Computed values

LiZn5V5O17(SO4) (P1) by r2SCANh => calculated band gap 3.59 eV
orthorhombic Sc<sub>2</sub>HfNbC<sub>2</sub>N<sub>2</sub> (Cmmm, orthorhombic) by DFT-r2SCAN => formation energy -1.49 eV per atom
hexagonal VRe<sub>3</sub>N<sub>2</sub> (P-6m2, hexagonal), neutral N vacancy, N-rich by DFT-r2SCAN => formation energy 2.43 eV
Rb2CdO2 (Pbcn) by DFT-HSE06 => calculated least direct gap 2.71 eV
orthorhombic ZnBeScAlO<sub>5</sub> (Pbam, orthorhombic) by DFT-r2SCAN => shear modulus 69 GPa, Young's modulus 185 GPa
rhombohedral TiSi<sub>2</sub>P<sub>4</sub> (R3m, rhombohedral) by DFT-r2SCAN => magnetic moment 0.00 μB per atom
tetragonal KTl<sub>5</sub>In<sub>6</sub>Se<sub>12</sub> (P4/nbm, tetragonal), (100) surface plane by r2SCAN+rVV10 => ionization energy 5.78 eV
orthorhombic Ni<sub>3</sub>Ga<sub>2</sub>Al (Cmmm, orthorhombic), (010) surface plane, sites: 2 by RPA, on RPBE's structures => adsorption energy of CO in the RPA -0.72 eV
orthorhombic La<sub>2</sub>SiO<sub>4</sub>Te (Pbcm, orthorhombic), Ca at the La position by the study of a defect (r2SCAN, along one configuration coordinate) => defect's Huang-Rhys factor 29.4
hexagonal Zr<sub>2</sub>Co<sub>3</sub>Al (P6<sub>3</sub>/mmc, hexagonal) by DFT-r2SCAN => magnetic moment 0.18 μB per atom
monoclinic AlTaCl<sub>8</sub> (C2/m, monoclinic) by r2SCAN+rVV10 => calculated band gap 2.98 eV
tetragonal ordered InSb<sub>0.5</sub>As<sub>0.5</sub> (P-4m2, tetragonal) by r2SCAN+rVV10 => bulk modulus 52 GPa
triclinic Li<sub>18</sub>Cd<sub>11</sub>In<sub>2</sub>Sn<sub>9</sub>S<sub>39</sub> (P1, triclinic) by DFT-HSE06 => calculated band gap 2.20 eV
orthorhombic Ba<sub>3</sub>AgIO<sub>7</sub> (Cmcm, orthorhombic), (001) surface plane by DFT-r2SCAN => surface energy 0.59 J/m²
triclinic Li<sub>4</sub>Cr<sub>5</sub>F<sub>30</sub> (P-1, triclinic), (10-1) surface plane by r2SCAN+U+rVV10 => surface energy 0.27 J/m²
monoclinic Ag<sub>2</sub>MoO<sub>5</sub> (C2/c, monoclinic) by r2SCAN+U => largest atomic moment 0.29 μB, magnetisation 0.00 T, lead of parallel spins over the best other order -6 meV per magnetic atom
trigonal Be<sub>2</sub>PoTe (P3m1, trigonal), interstitial H atom by r2SCAN+rVV10, against HSE06's band edges => defect's donor level, below the conduction-band bottom 2.18 eV, defect's acceptor level, above the valence-band top 0.37 eV, defect's deepest level, from the nearer band edge 0.37 eV, formation energy of interstitial H⁺ at the valence-band top 1.73 eV
O1-nickel dioxide (P-3m1, trigonal) by r2SCAN+U+rVV10 => shear modulus 54 GPa, Young's modulus 134 GPa
tetragonal Ba<sub>2</sub>TiGe<sub>2</sub>O<sub>8</sub> (barium titanium germanate) (P4bm, tetragonal) by DFT-r2SCAN => formation energy -2.69 eV per atom
orthorhombic ordered CaCd<sub>0.75</sub>Zn<sub>0.25</sub>Hf<sub>2</sub>O<sub>6</sub> (Pmc2<sub>1</sub>, orthorhombic), (100) surface plane by DFT-r2SCAN => surface energy 1.20 J/m²
monoclinic SrPd<sub>5</sub>Pt<sub>3</sub>TlSi<sub>8</sub> (Pm, monoclinic) by DFT-r2SCAN => formation energy -0.61 eV per atom
orthorhombic Zr<sub>2</sub>Si<sub>3</sub> (Pmma, orthorhombic), (102) surface plane by DFT-r2SCAN => surface energy 1.64 J/m²
triclinic Zn<sub>22</sub>Be<sub>3</sub>S<sub>24</sub> (P1, triclinic) by DFT-r2SCAN => bulk modulus 69 GPa
Ag2Ta4O11 (R-3c) by evGW0 from r2SCAN => least direct gap by evGW0 4.67 eV; vs experiment: band gap = 3.9 eV (powder)
tetragonal CaRh<sub>2</sub>Ga<sub>2</sub> (I4/mmm, tetragonal), (114) surface plane by DFT-r2SCAN => surface energy 1.32 J/m²
orthorhombic SrNd<sub>3</sub>Os<sub>4</sub>Si<sub>12</sub> (Imm2, orthorhombic) by DFT-r2SCAN => bulk modulus 122 GPa
monoclinic BiGaF<sub>8</sub> (C2/m, monoclinic) by r2SCAN+rVV10, averaged at 300 K => mean hole mass 26.41 mₑ
orthorhombic CdZrO<sub>3</sub> (cadmium zirconate) (Pna2<sub>1</sub>, orthorhombic) by DFT-r2SCAN => magnetic moment 0.00 μB per atom
monoclinic Zn<sub>3</sub>SnMo<sub>4</sub>O<sub>16</sub> (Cm, monoclinic) by DFT-r2SCAN => formation energy -1.89 eV per atom
trigonal KCu<sub>2</sub>PSe<sub>4</sub> (P3<sub>1</sub>21, trigonal) by r2SCAN+rVV10 => bulk modulus 48 GPa
trigonal Al<sub>5</sub>Si<sub>4</sub>C<sub>4</sub>N<sub>5</sub> (P3m1, trigonal) by G0W0 with the Bethe-Salpeter equation (from r2SCAN) => energy of the lowest direct exciton by G0W0 and the Bethe-Salpeter equation 2.55 eV, calculated binding energy of the exciton that the optical gap counts 0.21 eV
rhombohedral ScH<sub>2</sub>Br (R-3m, rhombohedral) by DFT-r2SCAN => volume 13.6 Å³ per atom